Calculated properties

MgPb2Se3 (space group #164), +1.2% (0001) biaxial strain
functional: DFT-PBEsol
lattice strain perpendicular to the (0001) planes: -1.197 %

bismuth oxyselenide (Bi2O2Se) (space group #139), under 7.5 GPa
functional: OFR2
calculated band gap E_g: 0.68 eV

titanium monoarsenide (TiAs) (space group #187), -3% biaxial strain in (0001), no Poisson relaxation
functional: WC
net magnetization: 0.34 μB per atom

Cd2Sn3O8 (space group #12), under 4.5 GPa
functional: DFT-r2SCAN
lowest q = 0 optical phonon frequency ν_opt (minus sign if imaginary): 102.1 1/cm
direction-averaged optical dielectric constant: 3.946
isotropically averaged refractive index n(λ → ∞): 1.987

GaAl5P5As (space group #8), +1% (001) biaxial strain
functional: SCAN+rVV10
strain energy: 2.493 meV atom⁻¹
average in-plane stress (σ_xx + σ_yy)/2 (tensile > 0): 1.866 GPa

Zn4S2SeTe (space group #6), +1.6% uniaxial deformation along [100]
functional: DFT-HSE06
calculated lowest direct bandgap: 1.876 eV

Ga2AlNP2 (space group #44)
functional: DFT-r2SCAN
average volume per atom: 16.7 Å³/atom

KLiHgF6 (space group #149)
functional: DFT (LDA)
E_form: -2.06 eV atom⁻¹

In5P2As2Sb (space group #8)
functional: optPBE-vdW
average volume per atom: 29.9 Å³/atom

Ca3PI3 (space group Pmm2)
functional: PET-MAD-S 1.6+D3(BJ) (machine-learned potential)
average volume per atom: 38.9 Å³/atom
expt.: Ca3PI3 (I4132): volume 33.35 Å³/atom (diffraction)

WTi3N4 (space group #25)
functional: LDA+SOC
density of electronic states g(E) within roughly 0.2 eV on either side of the Fermi level: 0.729 states/eV per atom
highest spin magnetic moment among all atomic sites: 0.000 Bohr magnetons

B2PSb (space group #160), +4.5% (11-20) biaxial strain
functional: HLE17
calculated lowest direct bandgap: 1.002 eV

SrTlB2O6 (space group #148)
functional: DFT-r2SCAN
lowest q = 0 optical phonon frequency ν_opt (minus sign if imaginary): 97.03 1/cm

elemental chlorine (Cl) (space group #14), under 1.5 GPa
functional: BEEF-vdW
remark: doubtful: it relaxed to a cell whose proportions differ from the given one's by over 8%
average volume per atom: 28.2 Å³/atom
expt.: Cl (Cmce) at ambient pressure: volume 28.86 Å³/atom (113 K, diffraction)

gallium(I) chloride (GaCl) (space group #12), [100]–[010] shear strain: +1.2%
functional: optPBE-vdW
strain energy: 0.140 meV atom⁻¹
shearing stress (τ): 0.134 GPa

YPSe4 (space group #2), under 1.5 GPa
functional: HSE06+D3
lattice parameter a: 6.613 angstrom
b lattice parameter: 6.767 angstrom
unit cell dimension c: 6.946 angstrom
crystallographic density D_x: 4.710 g/cm³
average nearest-neighbor distance: 2.291 angstrom
shortest P–neighbor distance in the first coordination shell: 2.150 angstrom

La4Au3Li (space group P4/mmm)
functional: DFT-PBEsol
E_form: -0.53 eV atom⁻¹

Ta2WAl3 (space group #166)
functional: optB86b-vdW
density of electronic states g(E) within roughly 0.2 eV on either side of the Fermi level: 0.635 states/eV per atom

Pb2Zn5S5Te2 (space group R3m), on the lattice of Cd2Zn5S5Te2
functional: DFT-PBEsol
calculated lowest direct bandgap: 0.480 eV

ZrTiSe4Br4 (space group #5), at the lattice parameters of ZrTiS4Br4
functional: HSE06+D3(BJ)
calculated lowest direct bandgap: 1.730 eV

TaPt6Sn (space group #123)
functional: MACE-MPA-0 (machine-learned potential)
G_VRH: 57.62 GPa
Young's modulus (Voigt–Reuss–Hill average): 158.5 GPa
C11: 300.2 GPa
C12: 178.7 GPa
C13: 170.6 GPa
C33: 275.6 GPa

ScAuGe (space group #216), +0.8% uniaxial deformation along [111]
functional: evGW0@r2SCAN
calculated band gap E_g: 0.38 eV

indium(II) sulfide (InS) (space group #58), +1% biaxial strain in (001), no Poisson relaxation
functional: DFT-PBEsol
lowest q = 0 optical phonon frequency ν_opt (minus sign if imaginary): 41.62 1/cm
direction-averaged optical dielectric constant: 10.34
isotropically averaged refractive index n(λ → ∞): 3.215

Ba2STe (space group R-3m)
functional: PET-OMAD-S (machine-learned potential)
C44: 29.49 GPa
ν_H: 0.266
polycrystalline longitudinal elastic wave velocity v_l: 3.592 km/s
transverse wave speed c_T in a polycrystalline solid: 2.029 km/s
Debye characteristic temperature from elastic data: 202.5 K